Simulation summary

At the GGA-PBE level, cubic indium(I) bromide (InBr) (Pm$\bar{3}$m, cubic) shows a volume of 31.9 Å³ per atom. In the lab, InBr (Cmcm) shows a volume of 32.67 Å³/atom (diffraction).
According to PET-OMAD-S (machine-learned potential), cubic ordered Al$_{0.75}$In$_{0.25}$N (Pm$\bar{3}$m, cubic) (at 3 GPa) has a volume of 9.5 Å³ per atom.
At the GFN1-xTB (tight binding) level, Ge3C2 (Cm) (remark: doubtful: it relaxed to a cell whose proportions differ from the given one's by over 8%) shows a volume of 14.6 Å³ per atom.
According to rev-vdW-DF2, TeSbBr (P-6m2) has a volume of 29.0 Å³ per atom.
At the rev-vdW-DF2 level, monoclinic ordered Mo$_{0.5}$W$_{0.5}$Te$_2$ (C2/m, monoclinic) (+3.6% [010] uniaxial strain) shows a volume of 25.9 Å³ per atom.
According to GGA-PBEsol, monoclinic Al$_3$In$_2$N$_6$Y (Cm, monoclinic) (+1% biaxial strain parallel to (001)) has a volume of 13.2 Å³ per atom.
At the PET-OMAD-S (machine-learned potential) level, La5Pb3 (P63/mcm) (remark: doubtful: it relaxed to a cell whose proportions differ from the given one's by over 8%) shows a volume of 33.2 Å³ per atom.
According to GGA-PBEsol, tetragonal ordered InP$_{0.25}$As$_{0.75}$ (I$\bar{4}$2m, tetragonal) has a volume of 27.3 Å³ per atom.